Simulation summary

compound	symmetry	system	method	remark	result	experimental value
CaIr2 intermetallic	No. 227	cell parameters taken from SrIr2	DFT-PBE	-	average nearest-neighbor distance 2.898 Å; mean Ca-site bond distance (CN = 16) 3.249 Å	-
Cs2 O4 Pb1 Si1	No. 164	-	MACE-MPA-0 (machine-learned potential)	without LO-TO splitting	top zone-centre optical mode 442 1/cm	-
fluorite-type Al2Cu	Fm-3m	-2% biaxial strain in the (001) plane	EAM (force field)	-	energy difference ΔE with respect to the unstrained lattice 11.77 meV/atom; average of the two in-plane principal stresses (tension taken as positive) -6.085 GPa	-
InTaO4 (indium tantalate)	No. 65	(100) in-plane biaxial strain of +2%	PBE0@PBE	-	calculated energy band gap 4.98 eV	-
tin zinc oxide SnZnO2	No. 99	external pressure of 1 GPa	DFT-PBEsol	-	calculated energy band gap 0.00 eV	-
thiospinel nickel cobalt sulfide	-	uniaxial strain ε = +1.6% along [110]	DFT-PBEsol	-	N(E) within ~0.4 eV of EF 0.522 states/eV per atom; energy difference ΔE with respect to the unstrained lattice 1.556 meV/atom; stress along the uniaxial loading direction (positive for tension) 2.430 GPa	-
MgH4ZnO4	P2/m	-	PBE+D3(BJ)	-	cell volume per atom 8.0 Å³/atom	-
SrCaSnZrO6	F-43m	-	DFT-PBE	doubtful: it includes the strain energy of another functional's geometry	formation enthalpy -2.62 eV atom⁻¹	-
lanthanum silver oxide LaAgO3	No. 221	-	revPBE	doubtful	N(E) within ~0.2 eV of EF 0.189 states/eV per atom	-
magnesium copper oxide MgCu2O3	No. 156	-	DFT-PBE	-	formation enthalpy -1.15 eV atom⁻¹	-
ScAl2BN4	P3m1	-	revTPSS	-	me* 0.80 m₀	-
Mo1 S1 Te1	No. 160	-	PET-OMat-S+D3(BJ) (machine-learned potential)	without LO-TO splitting	top zone-centre optical mode 425 1/cm	-
VMoS3Se	P3m1	-	PBE+D3(BJ)	-	magnetic moment 0.14 μ_B/atom	-
ordered NbS0.5Se1.5	No. 156	-	GFN1-xTB (tight binding)	-	N(E) within ~0.2 eV of EF 1.427 states/eV per atom	-
monoclinic barium bismuthate	No. 12	shear strain of +4.5% between the [010] and [001] directions	SevenNet-0 (machine-learned potential)	-	energy difference ΔE with respect to the unstrained lattice 5.212 meV/atom; τ 2.148 GPa	-
hexagonal boron nitride	-	(0001) in-plane biaxial strain of -1%	rev-vdW-DF2	without LO-TO splitting	top zone-centre optical mode 1402 1/cm	unstrained BN (hexagonal, AA' stacking, P63/mmc): highest zone-centre phonon 1366 cm⁻¹ (Raman spectroscopy)
scandium gallium oxide ScGaO3	No. 161	external pressure of 7.5 GPa	DFT-PBE	-	unit cell dimension a 5.162 Å; unit-cell edge length c 13.66 Å; ρ 5.142 g cm⁻³; average nearest-neighbor distance 1.955 Å; smallest first-neighbour distance of scandium 2.047 Å; distance from Sc to its farthest first-shell neighbor 2.169 Å	-
HfZr2N3	I4/mmm	+1.6% uniaxial strain along [001], other dimensions held	DFT-PBEsol	-	calculated energy band gap 0.00 eV	-
LiOsO3	R-3c	+1.5% biaxial strain in the (0001) plane	PET-OMAD-S (machine-learned potential)	-	energy difference ΔE with respect to the unstrained lattice 3.661 meV/atom; average of the two in-plane principal stresses (tension taken as positive) 3.988 GPa	-
Ge2 Mn3 Ni1 O8	No. 74	-	DFT-r2SCAN	-	max. atomic spin moment ms 4.530 Bohr magnetons	-
NbTaRuCo5 intermetallic	No. 25	external pressure of 2.5 GPa	DFT-r2SCAN	-	N(E) within ~0.2 eV of EF 0.787 states/eV per atom	-
cesium palladium oxide CsPd2O3	No. 166	-	DFT-PBEsol	-	ρ 5.934 g cm⁻³; average nearest-neighbor distance 2.168 Å; unit cell dimension a 6.192 Å; unit-cell edge length c 19.91 Å; mean Cs-site bond distance (CN = 6) 2.962 Å	-
Be2 Ge1 O6 Ti1	No. 146	-	PBEsol+U	-	calculated energy band gap 3.29 eV	-
I1 S4 Ti2 Y1	No. 123	-	DFT-PBEsol	-	unit cell dimension a 4.657 Å; unit-cell edge length c 9.058 Å; ρ 3.717 g cm⁻³; average nearest-neighbor distance 2.447 Å	-
Ge2 In2 S1 Te4	No. 8	-	SCAN	doubtful: it includes the strain energy of another functional's geometry	formation enthalpy -0.16 eV atom⁻¹	-
HfO2 (hafnium oxide)	No. 141	cell parameters taken from TiO2	DFT-PBE	-	lowest zone-center optical phonon frequency (negative if imaginary) -150.3 1/cm; average high-frequency dielectric constant 4.176; n∞ (orientational average) 2.043; optical birefringence (extraordinary minus ordinary) -0.061	unstrained HfO2 (phase not stated): electronic permittivity 4 (refractive index squared), refractive index 2.08 (at 480 nm)
Fe2PtNi	Cmmm	-3% uniaxial strain along [001]	DFT-PBE	-	cell volume per atom 12.6 Å³/atom	-
bcc silver	-	-	PBE+rVV10L	-	cell volume per atom 17.6 Å³/atom	Ag (Fm-3m): volume 16.87 Å³/atom (diffraction)
titanium molybdenum hydride TiMoH	No. 8	-	PET-OMat-S (machine-learned potential)	-	lowest zone-center optical phonon frequency (negative if imaginary) 178.2 1/cm	-
ordered MgGe0.5Si0.5N2	No. 7	-	SevenNet-0 (machine-learned potential)	-	formation enthalpy -0.92 eV atom⁻¹	-
MgFe2O4	I41/amd	+2.4% biaxial strain in the (100) plane, other dimensions held	SevenNet-0 (machine-learned potential)	doubtful	energy difference ΔE with respect to the unstrained lattice 13.60 meV/atom; average of the two in-plane principal stresses (tension taken as positive) 8.068 GPa	-
hafnium zirconium titanium nitride HfZrTiN3	No. 107	-	MACE-MPA-0 (machine-learned potential)	-	cell volume per atom 11.3 Å³/atom	-